Formula & Symmetry & Case & Functional & Result & expt. \\
\hline
Ta$_2$W$_3$C$_5$ & Amm2 & - & r²SCAN+D3(BJ) & N(E) within ~0.2 eV of E$_F$ 0.494 states/eV per atom & - \\
NbSiSb & P4/nmm & - & PBEsol+DMFT & maximum long-time d-shell magnetic moment in the paramagnetic phase 0.084 μ_B; maximum short-time (τ = 0) d-shell moment 1.715 μ_B; quasiparticle mass renormalization 1.071 & - \\
Mg$_3$STe$_2$ & Imm2 & - & GW (G0W0@r²SCAN) & calculated electronic band gap 3.55 eV & - \\
In4GaP4Sb & Imm2 & at 1.5 GPa & r2SCAN & calculated E$_g$^dir 0.554 eV & - \\
BaMg4GeSi2 & P4/mmm & - & r2SCAN & ΔE$_f$ -0.40 eV per atom & - \\
Tl$_3$VSe$_4$ & I$\bar{4}$3m & +4.5% biaxial strain in the (111) plane, other dimensions held & r2SCAN & calculated electronic band gap 1.74 eV & - \\
Li$_3$TaSSe$_3$ & R3m & - & PET-MAD-S 1.6+D3(BJ) (machine-learned potential) & G$_{VRH}$ 5.79 GPa; Hill-averaged Young's modulus 14.86 GPa; C11 18.37 GPa; C12 5.11 GPa; C13 9.81 GPa; C33 16.76 GPa & - \\
Ba$_2$BiNbO$_6$ & C2/m & +1.6% uniaxial strain along [001] & r²SCAN+D3(BJ) & average volume per atom 15.7 Å3/atom & - \\
L12 Pt$_3$Ni & - & +2.25% shear strain between [110] and [001] & PBEsol & magnetic moment per atom 0.31 Bohr magnetons per atom & - \\
Co$_2$SnGe$_2$ & P$\bar{3}$m1 & - & vdW-DF-cx & N(E) within ~0.2 eV of E$_F$ 0.583 states/eV per atom & - \\
zinc-blende CdS & - & - & AFQMC & average volume per atom 24.9 Å3/atom & volume 24.81 Å³/atom (diffraction) \\
Pd$_2$Cd$_5$Au & Cmmm & - & PBEsol & ΔE$_f$ -0.26 eV per atom & - \\